{"formula": "RuBeSi", "sg": "#107", "case": "temperature: 300", "xc": "DFT (r2SCAN)", "remark": "without scattering by electrons", "lattice thermal conductivity along the most conductive direction at 300 K (BTE, r2SCAN) [W/m·K]": 27.29, "isotopically pure average lattice thermal conductivity at 300 K (r2SCAN, BTE) [W/m·K]": 28.85, "phononic thermal conductivity κph parallel to the crystallographic a axis at 300 K from the BTE at the r2SCAN level [W/m·K]": 27.29, "component of the lattice thermal conductivity tensor along b at 300 K (DFT-r2SCAN, BTE) [W/m·K]": 27.29, "c-axis lattice thermal conductivity at 300 K from the Boltzmann transport equation with r2SCAN [W/m·K]": 24.42}
{"formula": "CaB3C", "sg": "#127", "xc": "DFT (r2SCAN)", "ρ_calc [g/cc]": 2.97, "signed distance to the hull of all other phases (positive above) [meV per atom]": 66, "E_coh [eV/atom]": 6.04, "electronic DOS g(EF) [per eV per atom]": 0.11}
{"formula": "calcite-type LuBO3", "xc": "PBE0", "theoretical Eg^dir [eV]": 8.01, "ρ_calc [g/cc]": 6.83, "signed distance to the hull of all other phases (positive above) [meV per atom]": 18, "experiment": "LuBO3 (phase not stated): density 6.9 g/cm³"}
{"formula": "V2CrFe", "sg": "#225", "xc": "DFT-PBEsol", "ρph(300 K) along the most conductive axis [μΩ-cm]": 13.74, "ratio of the largest to the smallest principal resistivity": 1.00, "phonon contribution to the electrical resistivity at 77 K (Ziman formula) [μΩ-cm]": 1.12, "temperature coefficient of the phonon-limited resistivity at 300 K [% per K]": 0.408, "electron mean free time in the Drude model at 300 K [fs]": 23.8, "unscreened plasma energy ħω_p calculated with the PBEsol functional [eV]": 3.87}
{"formula": "CsYCoS3", "sg": "#63", "xc": "r²SCAN+rVV10", "magnetization M [μ_B/atom]": 0.00}
{"formula": "IrB2", "sg": "Pmmn", "xc": "hybrid DFT (HSE06)", "V/N [Å3/atom]": 9.4}
{"formula": "ZnBeP2ON4", "sg": "#36", "xc": "DFT (r2SCAN)", "enthalpy of formation [eV/atom]": -0.97}
{"formula": "Zr2CoNiGeSb (01-18)", "sg": "#160", "case": "non-spin-polarized", "xc": "DFT (r2SCAN)", "remark": "may be polar", "specific surface energy [J/m2]": 2.04}
{"formula": "CaZnO2", "sg": "#36", "xc": "DFT (r2SCAN)", "magnetization M [μ_B/atom]": 0.00}
{"formula": "TeO2", "sg": "Fdd2", "xc": "HSE06+D3", "V/N [Å3/atom]": 15.2, "experiment": "TeO2 (P41212): volume 14.70 Å³/atom (diffraction)"}
{"formula": "ZnAl2SnAs4", "sg": "#31", "xc": "hybrid DFT (HSE06)", "theoretical energy gap [eV]": 1.47}
{"formula": "Mn2Ti3SnO12", "sg": "#35", "xc": "r²SCANh", "magnetization M [μ_B/atom]": 0.00}
{"formula": "Mg2Be2TiN4", "sg": "R-3m", "xc": "DFT (r2SCAN)", "V/N [Å3/atom]": 8.6}
{"formula": "Cr3VO6", "sg": "R-3", "xc": "r²SCAN+U+rVV10", "V/N [Å3/atom]": 9.8}
{"formula": "AcTa7O19", "sg": "#1", "xc": "hybrid DFT (HSE06)", "magnetization M [μ_B/atom]": 0.00}
{"formula": "Zr2BeBN", "sg": "R3m", "xc": "DFT-PBEsol", "bulk elastic modulus [GPa]": 217}
{"formula": "La3Ga3Al2SnO14", "sg": "P321", "case": "(10-12) surface", "xc": "DFT (r2SCAN)", "specific surface energy [J/m2]": 1.52}
{"formula": "TlCuO", "sg": "I41/acd", "xc": "r²SCAN+U", "magnetization M [μ_B/atom]": 0.00}
{"formula": "KHI2", "sg": "P21/c", "case": "gap: HSE06, wavelength: 589, thickness: 500", "xc": "r²SCAN with independent particles and HSE06's gap, at 589 nm", "refractive index at 589 nm (for photon energies below the direct gap)": 1.85, "birefringence Δn at 589 nm for a photon energy below the direct gap": 0.375}
{"formula": "RbNaAu4", "sg": "#216", "xc": "r²SCAN, for the best-conducting or the mean polarisation", "lowest plasmon energy (best-conducting or mean polarization) [eV]": 2.42}
{"formula": "RuIr2ZnGa2Ge2", "sg": "#52", "xc": "Boltzmann equation in the hybrid HSE06", "off-diagonal share of the lattice thermal conductivity at 300 K in an HSE06 BTE calculation [%]": 17.85, "mean phonon Γ/ω (HSE06, 300 K) [%]": 2.2}
{"formula": "Mg3CdTe8", "sg": "#148", "xc": "HSEsol", "V/N [Å3/atom]": 28.8}
{"formula": "Ca2Y3In3Te8", "sg": "#166", "case": "temperature: 300, mass of: Y, mass: 175.0", "xc": "Boltzmann equation in r²SCAN, with Y's mass set to 175", "share of κ_lat due to interband phonon tunnelling at 300 K (r2SCAN, Boltzmann equation, mass substitution on one element) [%]": 14.29, "four-phonon contribution to the total scattering rate of heat-carrying phonons at 300 K with one element's mass modified (BTE, r2SCAN) [%]": 11.6, "phonon MFP at 50% κL accumulation at 300 K from the r2SCAN BTE with the atomic mass of one element modified [nm]": 18.4, "lattice thermal conductivity along the a axis at 300 K from the Boltzmann transport equation in r2SCAN with the atomic mass of one element changed [W/m·K]": 1.41, "b-axis lattice thermal conductivity at 300 K (BTE, r2SCAN) with the atomic mass of one element changed [W/m·K]": 1.41, "κL along c at 300 K (r2SCAN BTE, mass of one atomic species changed) [W/m·K]": 1.39}
{"formula": "LiZr3TaN6", "sg": "#5", "case": "gap: own, wavelength: 248, period: 100, width: 30, height: 150", "xc": "Meep, on r²SCAN", "polarization extinction ratio (PER) of the wire grid at 248 nm [dB]": 37.4, "WGP transmission T (λ = 248 nm) [%]": 44}
{"formula": "PbPt3O6", "sg": "#65", "xc": "hybrid DFT (HSE06)", "theoretical energy gap [eV]": 0.26}
{"formula": "Zr3Zn", "sg": "#223", "xc": "DFT (r2SCAN)", "magnetization M [μ_B/atom]": 0.00}
{"formula": "Ba(IO3)2·H2O", "sg": "#2", "xc": "DFT (r2SCAN)", "ρ_calc [g/cc]": 4.67, "signed distance to the hull of all other phases (positive above) [meV per atom]": 0, "E_coh [eV/atom]": 3.54, "experiment": "Ba(IO3)2(H2O) (phase not stated): density 4.657 g/cm³ (291 K, monoclinic)"}
{"formula": "AlVO4", "sg": "#12", "xc": "DFT (r2SCAN)", "bulk elastic modulus [GPa]": 175}
{"formula": "BeB2", "sg": "P63mc", "xc": "DFT (r2SCAN)", "ρ_calc [g/cc]": 2.22, "signed distance to the hull of all other phases (positive above) [meV per atom]": 59, "E_coh [eV/atom]": 5.44, "electronic DOS g(EF) [per eV per atom]": 0.08, "experiment": "BeB2 (phase not stated): density 2.42 g/cm³ (theoretical density)"}
{"formula": "Ca2Al2GeO7", "sg": "#113", "xc": "DFT (r2SCAN)", "V/N [Å3/atom]": 12.8}
{"formula": "ZrTi5C3", "sg": "#12", "xc": "DFT (r2SCAN)", "ρph(300 K) along the most conductive axis [μΩ-cm]": 36.27}
{"formula": "Cu2MgO4", "sg": "I41/a", "xc": "DFT (r2SCAN)", "enthalpy of formation [eV/atom]": -1.28}